Formula; Space group; Case; Theory; Remark; Result; experimental value
Na3Y3Se5S; Cm, #8; pressure: 1 GPa; DFT-PBEsol; -; volume per atom 23.9 Å³/atom; -
SiGe; R-3m; +0.5% uniaxial strain along [0001]; DFT (LDA); -; volume per atom 21.0 Å³/atom; -
HgZn3S2Se2; Cm, #8; +0.75% uniaxial deformation along [100]; HSE06@PBE; -; calculated lowest direct band-gap energy E_dir 1.366 eV; -
Na2Ta2O3S3; R3, #146; -; DFT-PBEsol; -; volume per atom 16.1 Å³/atom; -
AgAu2N; P4/mmm, #123; -; DFT-PBE; without LO-TO splitting; ω_max(Γ) 476 1/cm; -
cubic gallium mononitride; -; -; AM05; without LO-TO splitting; ω_max(Γ) 539 1/cm; highest zone-centre phonon = 552 cm⁻¹
Ge4SSe7; C2; +1.5% biaxial strain in the (010) plane, other dimensions held; DFT-r2SCAN; -; calculated energy band gap 2.13 eV; -
NaSn5; P-421m, #113; -; DFT-PBEsol; -; heat of formation -0.11 eV/atom; -